Computed values

[DFT (LDA)] hexagonal B2NP [P-6m2, no. 187]: calculated band gap E_g = 0.38 eV
[DFT (LDA)] CoBi [P63/mmc]: cell volume per atom = 17.7 Å³ per atom
[DFT-PBE] B4 magnesium monosulfide: elastic stiffness c33 = 77.05 GPa, elastic stiffness c44 = 20.10 GPa
[PW91+U] CsTiOSe [Pmm2]: net magnetization = 0.25 Bohr magnetons per atom
[DFT-PBEsol] CsCl-type ruthenium monosilicide [Pm-3m, no. 221], +2% equibiaxial strain in (001), other strain components zero: lowest Γ-point phonon frequency excluding acoustic modes (imaginary reported as negative) = 204.5 cm-1
[DFT (r2SCAN)] rock salt calcium monotelluride [Fm-3m, no. 225] (remark: without LO-TO splitting): highest Γ-point phonon frequency = 157 cm-1
[DFT-PBEsol] tetragonal perovskite lead titanium oxide, +0.75% (100) biaxial strain: lowest Γ-point phonon frequency excluding acoustic modes (imaginary reported as negative) = 86.82 cm-1
[DFT-PBEsol] In2SeS, nanosheet (remark: without LO-TO splitting): highest Γ-point phonon frequency = 288 cm-1
[PBE+U] hexagonal Fe2Rb3F9 [P63/mmc, no. 194]: lattice parameter a = 6.160 Å, unit cell dimension c = 14.89 Å
[DFT-PBEsol] δ′-niobium(III) nitride, +1% equibiaxial strain in (0001), other strain components zero: lowest Γ-point phonon frequency excluding acoustic modes (imaginary reported as negative) = 164.9 cm-1
[DFT (LDA)] hcp copper [P63/mmc, no. 194]: cell volume per atom = 11.1 Å³ per atom; vs expt.: Cu (Fm-3m): volume = 11.81 Å³/atom (diffraction)
[DFT (r2SCAN)] BaSrPb6 [Fm-3m]: cell volume per atom = 32.3 Å³ per atom